DFT results

Within PET-MAD-S 1.6 (machine-learned potential), rock-salt potassium hydride is found to have an atomic volume of 22.4 Å^3/atom. When it is measured, the volume is 23.15 Å³/atom (diffraction).
In2PN (P3m1) was studied in PBEsol, where its atomic volume equals 20.1 Å^3/atom.
Within GFN1-xTB (tight binding), trigonal Ge₅C₃ (No. 156) (remark: doubtful: this method may have relaxed the cell to another structure than the given one) is found to have an atomic volume of 17.3 Å^3/atom.
Within SevenNet-l3i5 (machine-learned potential), NbRu3O8 (Cmmm) (+2% biaxial strain in the (100) plane) is found to have an atomic volume of 11.5 Å^3/atom.
Within MACE-MPA-0 (machine-learned potential), rhombohedral Zr₃Mo₃GaSn (No. 146) (uniaxial strain ε = +1.5% along [1-100]) is found to have an atomic volume of 18.5 Å^3/atom.
trigonal Cs₂LiCrF₆ (No. 164) was studied in PBE+U, where its atomic volume equals 18.2 Å^3/atom.
tetragonal Sr₂TiRuO₆ (No. 123) (under biaxial strain of +1.2% in the (100) plane) was studied in PET-OMat-S (machine-learned potential), where its atomic volume equals 12.5 Å^3/atom.
Within PBE, rhombohedral NaLiSb₂F₁₂ (No. 166) is found to have an atomic volume of 17.3 Å^3/atom.
Within PET-OMat-S (machine-learned potential), orthorhombic ZnSnH₆ (No. 74) is found to have an atomic volume of 14.9 Å^3/atom.
Within PET-MAD-S 1.6 (machine-learned potential), trigonal In₅GaN₆ (No. 156) (uniaxial strain ε = -0.5% along [0001]) is found to have an atomic volume of 14.8 Å^3/atom.
Within MACE-MPA-0 (machine-learned potential), tetragonal BaSrZrSnO₆ (No. 123) is found to have an atomic volume of 14.7 Å^3/atom.
orthorhombic Fe₂CoPt (No. 65) was studied in MACE-MPA-0 (machine-learned potential), where its atomic volume equals 13.0 Å^3/atom.